compound; space group; case; theory; remark; result; experiment
In2GaScS6; Pm; using the ScGaBi2S6 cell parameters; DFT (r2SCAN); -; static k value 11.3; -
lanthanum oxyselenide (La2O2Se); P-3m1; 2 GPa; HSEsol; -; calculated bandgap 3.28 eV; -
HgPbSTe; Pmm2; -; SOGGA; without LO-TO splitting; highest optical phonon frequency at Γ 225 cm-1; -
Ru5PtAl6; C2/m; -; RPA@r²SCAN; -; ΔHf -0.77 eV atom⁻¹; -
Pt3GeSi2; Cm; -; optB86b-vdW; -; near-Fermi-level density of states (DOS, window half-width ≈ 0.2 eV) 0.382 states/eV per atom; -
Zr3Ta2HfN6; P-6m2; -; DFT (r2SCAN); -; electron-phonon resistivity at 300 K 52.2 uOhm cm; -
In2O3; P63/mmc; at 2 GPa; hybrid DFT (HSE06); -; calculated minimum direct energy gap 2.756 eV; In2O3 (cubic bixbyite, Ia-3) at ambient pressure: band gap = 2.7 eV (single crystal, photoemission)
Y2PdRh; P4/mmm; -; BEEF-vdW; -; c-axis resistivity–mean free path product 10.91 10⁻¹⁶ Ω m²; -
metallic rhodium (Rh); I4/mmm; -; HISS; -; average volume per atom 13.7 A^3/atom; Rh (Fm-3m): volume = 13.75 Å³/atom (diffraction)
Ga2InScN4; Cm; -; HSE12s; -; average volume per atom 10.6 A^3/atom; -
Ti4SiGe3; Cm; -; r²SCAN+SOC; doubtful: it includes the strain energy of another functional's geometry; ΔE_mix vs. Cmcm TiSi and Cmcm TiGe 8.632 meV atom⁻¹; -
InTi2C MAX phase; -; ε_[0001] = -1.5%, uniaxial; DFT (r2SCAN); -; "a-axis lattice constant 3.139 Å; cell length c 13.93 Å; calculated density 6.220 g/cm³; mean distance to the closest neighbouring atom 2.339 Å; shortest Ti–neighbor distance in the first coordination shell 2.121 Å; distance from Ti to its farthest first-shell neighbor 2.121 Å"; unstrained InTi2C (P63/mmc): a = 3.134, c = 14.077 Å (polycrystal, X-ray diffraction), density = 6.2 g/cm³ (theoretical density from lattice parameters)
Cd2MgS3; P3m1; ε_biax = -3% in the (0001) plane; DFT (PBEsol); -; "lowest zone-center optical phonon frequency (negative if imaginary) 25.42 cm-1; one-third of the trace of the high-frequency dielectric tensor 5.472; isotropically averaged refractive index n(λ → ∞) 2.339"; -
AuBa2N; R3m; -; DFT (r2SCAN); -; average volume per atom 28.1 A^3/atom; -
rhombohedral perovskite potassium niobium oxide; -; -; LAK; -; calculated minimum direct energy gap 3.717 eV; -
Cd5HgS6; P31m; on the lattice of Cd5HgSe6; hybrid DFT (HSE06); -; calculated bandgap 1.55 eV; -
PtCoSi; F-43m; on the lattice of PtPdSi; hybrid DFT (HSE06); -; net magnetic moment μ 0.46 μB/atom; -
BiBaRb; P4/nmm; -; PET-OMat-S+D3(BJ) (machine-learned potential); -; "Hill-averaged shear modulus GH 6.08 GPa; modulus of elasticity (Hill average) 15.93 GPa; second-order elastic constant C11 22.07 GPa; second-order elastic constant C12 12.84 GPa; second-order elastic constant C13 7.61 GPa; second-order elastic constant C33 25.09 GPa"; -
SnHf2S4TeSe; Cm; [100], [010] shear strain component = +3.38%; HSE06+D3(BJ); doubtful; calculated minimum direct energy gap 1.196 eV; -
ZnNiCaSi2; I-4m2; -; hybrid DFT (HSE06); -; lowest zone-center optical phonon frequency (negative if imaginary) 115.3 cm-1; -
AlAgRu4Mo2; R-3m; -; DFT (r2SCAN); -; calculated bandgap 0.00 eV; -
KRbLaYTe3S; Pm; -; hybrid DFT (HSE06); -; "longitudinal wave speed cL in a polycrystal 3.405 km/s; S-wave velocity of the polycrystalline material 1.955 km/s; ΘD (elastic) 195.4 K"; -
Ge7C; Cm; -; DFT (PBEsol); -; average volume per atom 19.7 A^3/atom; -
Al4GaN5; I4/m; 8 GPa; DFT (r2SCAN); -; volumetric change -2.741 %; -
ZnCd4STe4; R3m; -; N12; -; average volume per atom 31.3 A^3/atom; -
PtCuRu2O8; Immm; -1.5% biaxial strain in (100), no Poisson relaxation; DFT (PBEsol); without LO-TO splitting; highest optical phonon frequency at Γ 775 cm-1; -
Hf2Y2GeSi; P4mm; -; DFT (r2SCAN); doubtful; in-plane Drude plasma frequency 3.216 eV; -
Li2Rb2GeO4; C2/m; -; MACE-MPA-0 (machine-learned potential); -; lowest zone-center optical phonon frequency (negative if imaginary) -118.6 cm-1; -
Pt2Rh3Ca2B4; Fmmm; -; DFT (PBEsol); -; electron-phonon resistivity at 300 K 44.0 uOhm cm; -
In2MgSiO6; R-3; -; DFT (PBEsol); -; bulk modulus B 153 GPa; -
silver indium diselenide (AgInSe2); C2/m; -; optB88-vdW; -; near-Fermi-level density of states (DOS, window half-width ≈ 0.4 eV) 0.366 states/eV per atom; -
Hf3CN2; P-62m; using the Nb3CN2 cell parameters; HISS; -; calculated bandgap 0.00 eV; -